Simulation summary

crystal	symmetry	case	lab value	method	remark	calculated minimum direct energy gap [eV]
Ca2PI	R-3m	(11-20) surface, 17.2 Å film	-	PBE0@PBE	-	3.006
ZnTe	F-43m, cubic	(1 1 0) surface plane, 8.7 Å slab	bulk ZnTe (F-43m): band gap = 2.39 eV (2 K)	DFT (PBEsol)	-	1.861
rhombohedral BiI3	-	-	smallest direct gap = 1.96 eV (single crystal, spectroscopic ellipsometry)	HSE06@PBE	-	3.064
SnGePCl	Pmn21, orthorhombic	-	-	HSE06@PBE	-	1.641
AuCsO	Cmcm, orthorhombic	(1 0 0) surface plane, 8.7 Å slab	-	r2SCAN meta-GGA	-	1.434
GaInTe2	P63mc, hexagonal	ultrathin sheet, 3-layer-thick film	-	r2SCAN+rVV10	-	1.021
AlInPAs	P3m1, trigonal	(11-20) surface plane, 4.1 Å slab	-	HSE06 hybrid DFT	-	2.825
InGaN2	P3m1	(11-20) surface, 5.0 Å film	In0.5Ga0.5N (alloy, wurtzite, P63mc): band gap = 1.75 eV (film, 295 K, optical absorption)	GLLB-SC	-	2.135
Mo2AlKO8	P-3m1, trigonal	(10-10) surface plane, 9.7 Å slab	-	DFT (PBE)	doubtful: the cell isn't fully relaxed	0.716
SnPbTe2	R-3m, rhombohedral	(11-20) surface plane, 4.6 Å slab	-	HSE06 hybrid DFT	-	1.468
TiZrO4	I-4m2, tetragonal	-	TiZrO4 (alloy, Pbcn): band gap = 3.65 eV (diffuse reflectance at room temperature)	HSE06 hybrid DFT	-	4.147
3C-SiC	F-43m	(110) surface, 10.8 Å film, hydrogen-capped	bulk SiC (3C, F-43m): smallest direct gap = 6.0 eV (298 K)	HSE06@PBE	-	2.843
SrF2	-	film, in (110) orientation,, ≈8-Å-thick layer	-	HSE06@PBE	-	7.566
orthorhombic MgGeN2	Pna21, orthorhombic	-	MgGeN2 (Pna21): band gap = 4.28 eV (film, optical transmittance)	PBEsol+D3(BJ)	-	2.744
Ga3InSe4	P21/m, monoclinic	ultrathin sheet, 2-layer-thick film	-	HSE06@PBE	-	2.087
Pb3CdO4	P4mm, tetragonal	ultrathin sheet, 1L nanosheet	-	DFT-LDA	-	1.688